Simulation summary

Pb4SSeTe2 (space group Imma), ordering with Imma symmetry, 62% of pairs unlike
functional: PBEsol
calculated band gap: 0.0 eV

Ti3Se2Te4 (space group P-3m1)
functional: rVV10
average DOS within approximately ±0.2 eV of the Fermi level: 0.506 states/eV per atom
G_Hill: 20.73 GPa
E_Hill: 52.11 GPa
c11: 85.07 GPa
c12: 23.23 GPa
c13: 18.77 GPa

Mo4Ir2PtAg (space group Pmm2), +2.25% biaxial strain in the (001) plane, other dimensions held
functional: SevenNet-0 (machine-learned potential)
energy relative to the unstrained structure: 26.34 meV per atom
mean in-plane normal stress in the tension-positive convention: 11.38 GPa

YAl5As5Se (space group P1)
functional: r2SCAN
D_calc: 4.786 g/cm^3
mean nearest-neighbor separation: 2.597 Å
lattice parameter along the a axis: 6.593 Å
b: 6.596 Å
unit cell dimension c: 6.618 Å
average Y-site bond length (6 nearest neighbors): 2.844 Å

Ti4SnSiC2 (space group P-6m2)
functional: v2-sregTM
calculated band gap: 0.0 eV

intermetallic Ti3Fe8Al (space group P3m1)
functional: r2SCAN
remark: doubtful
D_calc: 6.537 g/cm^3
mean nearest-neighbor separation: 2.516 Å
lattice parameter along the a axis: 4.813 Å
unit cell dimension c: 7.818 Å
Fe-site bond distance averaged over the first neighbor shell: 2.581 Å

intermetallic Sc4PdAu2Ga (space group R-3m)
functional: PBEsol
bulk modulus: 110 GPa

intermetallic Pt3In (space group I4/mmm)
functional: PBEsol
volume: 16 Å3/atom
measured: Pt3In (Pm-3m): volume = 15.86 Å³/atom (diffraction)

Zr3CrSi4C8 (space group P1)
functional: SevenNet-l3i5 (machine-learned potential)
remark: without LO-TO splitting
top zone-centre optical mode: 835 cm^-1

Pt3S3Se2Te (space group P3m1)
functional: HSE06+D3(BJ)
calculated band gap: 0.0 eV

intermetallic LuTi2Ir2 (space group I4/mmm)
functional: GAM
average DOS within approximately ±0.2 eV of the Fermi level: 0.917 states/eV per atom

B4N3P (space group Amm2)
functional: vdW-DF2
volume: 8 Å3/atom

niobium phosphide NbP2 (space group C2/m), +3% biaxial strain parallel to (001), zero out-of-plane strain
functional: r2SCAN
energy relative to the unstrained structure: 31.75 meV per atom
mean in-plane normal stress in the tension-positive convention: 9.741 GPa

calcium scandium copper sulfide CaScCuS3 (space group Cmcm)
functional: BEEF-vdW
volume: 19 Å3/atom

intermetallic Au3Cd (space group I4/mmm), -1% uniaxial strain parallel to [110]
functional: BEEF-vdW
volume: 19 Å3/atom
measured: unstrained Au3Cd (P4/mmm): volume = 17.46 Å³/atom (diffraction)

NbNi2Al3 (space group P4/mmm)
functional: LDA
average DOS within approximately ±0.2 eV of the Fermi level: 0.388 states/eV per atom